Computed values

crystal  space group  system  measured  method  remark  theoretical band gap [eV]
LaRuIrP2  I-4m2  -  -  HSE06  -  0.00
Ba2ZnO3  Pnma  constrained to the Sr2ZnO3 lattice  -  HSE06  -  4.00
CdZnSSe  P3m1  -2.4% biaxial strain in the (0001) plane  Cd0.5Zn0.5S0.5Se0.5 (wurtzite, P63mc): band gap = 2.45 eV (film, 300 K, optical transmission)  HSE06  -  2.14
W5VN6  P-6m2  -  -  rev-vdW-DF2  -  0.00
ZnTi2Mo  P4/mmm  -  -  vdW-DF3-opt2  -  0.00
HfSnS2Se2  Cm  -3% uniaxial strain along [001]  -  r2SCAN+D3(BJ)  doubtful: the gap is so narrow that the bands may be crossed or inverted  0.02
hexagonal zinc(II) selenide  -  +1% (11-20) biaxial strain  unstrained ZnSe (wurtzite, P63mc): band gap = 2.8 eV  DD-RSH-CAM  -  2.75
Hg3Zn2Te5  R3m  -  -  HSE06  -  0.56
CuAu-ordered GaAlN2  P-4m2  under 5 GPa pressure  -  LDA  -  3.00
AuCu2Zn  I4/mmm  -  -  rev-vdW-DF2  -  0.00
SnGeTiO6  P312  constrained to the SnGeSiO6 lattice  -  HSE06  -  4.74
BeHgMnSe3  Imm2  constrained to the BeHgCdSe3 lattice  -  HSE06  -  1.23